MnCr₃Ag₄O₈ [C2/m]
functional: PBE+U
ΔEf: -1.62 eV/atom

GeS₂-II
functional: RPBE+D3
mean atomic volume: 24.0 Å3/atom
measured: volume = 22.88 Å³/atom (diffraction)

FeMn₂Te₃ [R3̄c]
functional: DFT-PBEsol
density: 7.998 g/cm^3

In3GaP4 [I-43m]
functional: DFT (r2SCAN)
mean density of states in a window of roughly ±0.2 eV centred on EF: 0.295 states/eV per atom

B20 NiSi [P213]
functional: PET-OMat-S (machine-learned potential)
mean atomic volume: 11.4 Å3/atom
measured: NiSi (Pnma): volume = 12.10 Å³/atom (diffraction)

BN, isolated sheet, in-plane εxx = εyy = -1%
functional: PET-OMat-S (machine-learned potential)
lowest zone-center optical phonon frequency (negative if imaginary): 778.1 cm^-1

CrLa₂O₆ [I4̄2m]
functional: PBEsol+U
remark: doubtful
harmonic mean of the directional hole effective masses: 2.352 m_e

TiHfLaKO₆ [F4̄3m], external pressure of 6 GPa
functional: r2SCAN+rVV10
remark: doubtful
electron effective mass m*: 0.64 m_e